Computed values

## rutile WO$_{2}$
DFT-PBE results
volume: 11.2 Å³/atom
lab value: WO2 (P21/c): volume 11.09 Å³/atom (diffraction)

## ScAlO$_{3}$ (#15)
MACE-MPA-0 (machine-learned potential) results
lowest optical phonon at the zone centre (negative if imaginary): -217.4 cm⁻¹

## CuAu-ordered GaP$_{0.5}$As$_{0.5}$
GW (G0W0 from PBE) results
calculated smallest direct gap: 1.302 eV
lab value: GaP0.5As0.5 (alloy, F-43m): smallest direct gap 2.04 eV (polycrystal, 1e+17 carriers per cm³, 300 K, electroreflectance)

## ZrO2 (Pca21)
DFT (LDA) results
density: 6.197 g/cm³
lab value: ZrO2 (baddeleyite, P21/c): density 5.85 g/cm³

## kieserite-type MgH$_{2}$SeO$_{5}$ (#15)
HSE03 results
calculated smallest direct gap: 5.423 eV

## Sr$_{2}$AsH (#123), (001) in-plane biaxial strain of -2%
DFT-PBE results
energy relative to the unstrained cell: 7.342 meV/atom
mean in-plane stress, positive in tension: -2.238 GPa

## ordered Cd$_{0.5}$Zn$_{0.5}$Se (#115)
DFT (r2SCAN) results
remark: doubtful: it includes the strain energy of another functional's geometry
energy relative to the P3m1 structure: -15.57 meV/atom

## ScRuP (P-62m), +2% biaxial strain in the (0001) plane
DFT-PBE results
lattice constant a: 6.692 Å
lattice constant c: 3.583 Å
density: 6.346 g/cm³
mean distance to the nearest neighbour: 2.551 Å
shortest distance from P to its first shell of neighbours: 2.414 Å
longest distance from P to its first shell of neighbours: 2.732 Å

## CsCl-type CsH (Pm-3m)
DFT (LDA) results
remark: without LO-TO splitting
top optical phonon: 426 cm-1

## CuSe (#129), (001) in-plane biaxial strain of +0.8%
PBE+D3 results
volume: 18.4 Å³/atom
lab value: unstrained CuSe (P63/mmc): volume 19.31 Å³/atom (diffraction)

## TiVSi$_{2}$ (#25), (010) in-plane biaxial strain of +2.4%
DFT (r2SCAN) results
longest distance from V to its first shell of neighbours: 2.897 Å
strain normal to the (010) plane: -2.235 %

## MgCdTe2 (I-42d), +3% uniaxial strain along [001]
PBE0 results
remark: doubtful: it includes the strain energy of another functional's geometry
energy relative to the unstrained cell: 1.676 meV/atom

## T1-phase NaNbO3 (Cmcm)
DFT-PBE results
energy of formation: -2.51 eV/atom
lab value: NaNbO3 (Pbcm): formation enthalpy -1315.9 kJ/mol (298 K)

## YP (#216)
DFT (LDA) results
calculated band gap: 1.47 eV
lab value: YP (Fm-3m): band gap 1.0 eV

## MgSnGe$_{2}$Sb$_{4}$ (#8), uniaxially strained by -1.5% along [010]
DFT-PBE results
volume: 27.5 Å³/atom

## In$_{2}$AlP$_{2}$As (#44)
DFT-PBE results
volume: 25.3 Å³/atom

## In2SeS (Cm)
MACE-MPA-0+D3(BJ) (machine-learned potential) results
energy of formation: -0.55 eV/atom

## ordered Si$_{0.375}$Ge$_{0.625}$ (#215)
DFT (LDA) results
shear modulus (Hill average): 60.71 GPa
Young's modulus (Hill average): 146.4 GPa
elastic constant C11: 144.1 GPa
elastic constant C12: 52.53 GPa
elastic constant C44: 73.32 GPa

## ZrAlMo$_{4}$N$_{6}$ (#164)
DFT-PBE results
density of states within about 0.4 eV of the Fermi level: 0.381 states/eV per atom

## FePb$_{2}$SbO$_{6}$ (#123), at p = 4 GPa
DFT-PBE results
density of states within about 0.2 eV of the Fermi level: 0.238 states/eV per atom
spin polarisation near the Fermi level: -54.08 %
largest spin moment on one atom: 3.570 μB

## GeSi$_{5}$C$_{6}$ (#156)
DFT-PBE results
shear modulus (Hill average): 177.9 GPa
Young's modulus (Hill average): 414.3 GPa
elastic constant C11: 465.8 GPa
elastic constant C12: 101.9 GPa
elastic constant C13: 52.01 GPa

## HfGeSi$_{4}$N$_{8}$ (#160), (10-10) in-plane biaxial strain of -2%
GFN1-xTB (tight binding) results
hole mass (harmonic mean over directions): 1.097 m_e
energy relative to the unstrained cell: 11.48 meV/atom
mean in-plane stress, positive in tension: -9.850 GPa

## InAl2P3 (P3m1), on the lattice of InAl2As3
DFT-PBEsol results
mean distance to the nearest neighbour: 2.475 Å
mean distance from the P site to its 4 nearest neighbours: 2.520 Å

## HfB (#225), using the HfC cell parameters
DFT-PBE results
density of states within about 0.2 eV of the Fermi level: 0.494 states/eV per atom
mean Fermi velocity: 7.254 10⁵ m/s